crystal; space group; case; method; result; measured
PtNi3Ge4; Pm, #6; -; DFT-PBEsol; "ρ_calc 9.871 g cm⁻³; nearest-neighbor distance averaged over all atoms 2.363 Å; unit cell dimension a 5.390 Å; cell length b 3.519 Å; lattice parameter c 5.868 Å; lattice angle β of the conventional cell 90.16 °"; -
wurtzite HgTe; P63mc; -; DFT (r2SCAN); cell volume per atom 36 Å³ per atom; HgTe (F-43m): volume 33.70 Å³/atom (diffraction)
Pt2GeSi; Pmma, #51; (001) in-plane biaxial strain of +1%; DFT-PBEsol; "density of electronic states g(E) within roughly 0.2 eV on either side of the Fermi level 0.171 states/eV per atom; ⟨σ∥⟩ (tension positive) 2.408 GPa"; -
SnSi3; P3m1, #156; uniaxial strain ∥ [11-20]: -0.8%; DFT (LDA); mean ε_trans 0.191 %; -
Sn2TeS; P4/mmm; -; DFT-PBEsol; "elastic constant C44 15.83 GPa; Voigt-Reuss-Hill Poisson ratio ν_VRH 0.262; longitudinal sound velocity vl (polycrystalline) 4.005 km/s; transverse acoustic velocity vT in polycrystalline form 2.274 km/s; θD^el 247.2 K"; -
zinc-blende InP; F-43m; -; HSE06@PBE; calculated direct gap Eg,dir 1.057 eV; band gap 1.35 eV (300 K)
In2NP; R3m, #160; -; DFT-PBE; cell volume per atom 21 Å³ per atom; -
Td-WSe2; Pmn21; -; PBE+D3(BJ); cell volume per atom 20 Å³ per atom; WSe2 (P63/mmc): volume 20.26 Å³/atom (diffraction)
Cd6HgTe7; R3m, #160; uniaxial strain ∥ [0001]: -1.5%; DFT-PBE; cell volume per atom 36 Å³ per atom; -
GeSi2O6; C2, #5; (001) in-plane biaxial strain of -4.5%; DFT-PBEsol; "energy difference ΔE with respect to the unstrained lattice 14.16 meV per atom; ⟨σ∥⟩ (tension positive) -4.037 GPa"; -
β-Sb2Te3; C2/m, #12; at 2 gigapascals; PBE+D3(BJ); "ρ_calc 7.118 g cm⁻³; nearest-neighbor distance averaged over all atoms 2.894 Å; d_min(Sb–any atom) 2.885 Å"; Sb2Te3 (R-3m) at ambient pressure: density 6.5 g/cm³ (300 K)
Sn3GeO4; C2/m, #12; -; rev-vdW-DF2; ΔEf -1.4 eV atom⁻¹; -